Calculated properties

Within r²SCAN, Si substituting for Mn in Ir4Mn3Al [Im-3m] (1 in 12) (remark: doubtful: it includes the strain energy of another functional's geometry) is found to have a substitution energy of -0.94 eV.
Within GGA-PBE, Cs2HgGeCl6 [Amm2] is found to have a DOS within ~0.4 eV of E$_F$ of 0.042 states/eV per atom.
Within GGA-PBE, a neutral N-site vacancy (V$_\text{N}$) (site 2 of 2) in beta-Ge$_3$N$_4$ (supercell size: 28 atoms) (remark: doubtful) is found to have a total magnetization of the cell of 0.455 Bohr magnetons and a maximum spin magnetic moment on a single atom of 0.035 Bohr magnetons.
A neutral Sb-on-P antisite (Sb$_\text{P}$) in Al$_6$As$_3$SbP$_2$ [Cm] (36-site supercell, all Δμ = 0 relative to the elemental phases) was studied in LAK (remark: doubtful: it includes the strain energy of another functional's geometry), where its ΔE$_f$ equals 1.63 eV.
Within PBEsol+U, the (11-20) surface of delafossite PdCoO2 [R-3m] (4.3 Å film) (remark: doubtful: it includes the strain energy of another functional's geometry) is found to have a surface energy of 1.89 J m-2.
Within LDA, the (10-10) surface of wurtzite CdTe [P63mc] (15.8 Å film) (remark: doubtful: it includes the strain energy of another functional's geometry) is found to have a surface energy of 0.32 J m-2.
Within RPBE, Rb$_2$CdHgF$_6$ [Fm$\bar{3}$m] (remark: doubtful: the cell and its end members may not have kept one structure) is found to have a mixing enthalpy with respect to Pm$\bar{3}$m RbCdF$_3$ and Pm$\bar{3}$m RbHgF$_3$ of -2.256 meV atom⁻¹.
C-site P (P$_\text{C}$) (site 2 of 3) in SnSi$_5$C$_6$ [P31m] (1 of 18 replaced) was studied in r²SCAN, where its unit-cell edge length a equals 5.523 Å, its c-axis length equals 5.230 Å, its doped-site bond distance d$_{avg}$, averaged over the 4 nearest neighbours equals 2.201 Å and its atomic volume change ΔΩ/Ω$_0$ equals 3.384 %.
ordered Sn$_{0.4}$Si$_{0.6}$C [P3m1] was studied in SevenNet-0 (machine-learned potential), where its mean atomic volume equals 12.8 Å³ per atom.
A sheet of InGa3Se2S2 [Pm] (2 layers) was studied in PBE+D3(BJ), where its EA equals 4.12 eV.
Pt$_2$GaSb (100) [Pmn2$_1$] (5.7-Å-thick slab) was studied in GGA-PBEsol, where its surface energy equals 1.23 J m-2.
Within GGA-PBEsol, Ti$_2$IrNiGe$_2$ [Pmn2$_1$] is found to have a DOS within ~0.4 eV of E$_F$ of 0.662 states/eV per atom.
Hg2PBr [R3m] was studied in GGA-PBE, where its DOS within ~0.2 eV of E$_F$ equals 0.122 states/eV per atom.
Within r2SCAN0, ordered Sn$_{0.2}$Si$_{0.8}$C [R3m] is found to have a calculated largest energy gap near the Fermi level of 2.837 eV and a calculated gap between the highest occupied and lowest unoccupied levels of 2.837 eV.
Within MACE-MPA-0 (machine-learned potential), Cd-site Ga (Ga$_\text{Cd}$) (site 2 of 3) in Cd$_3$Zn$_3$S$_4$Se$_2$ [P3m1] (1 of 9 replaced) is found to have a substitution energy of 0.11 eV.
Within GGA-PBEsol, La$_2$Co$_3$ [Cmce] is found to have a DOS within ~0.2 eV of E$_F$ of 0.902 states/eV per atom, a near-E$_F$ spin polarization of -28.31 % and a maximum spin magnetic moment on a single atom of 0.780 Bohr magnetons. In the lab, it shows an ordered moment of 0.35 μB (powder, for Co, neutron diffraction).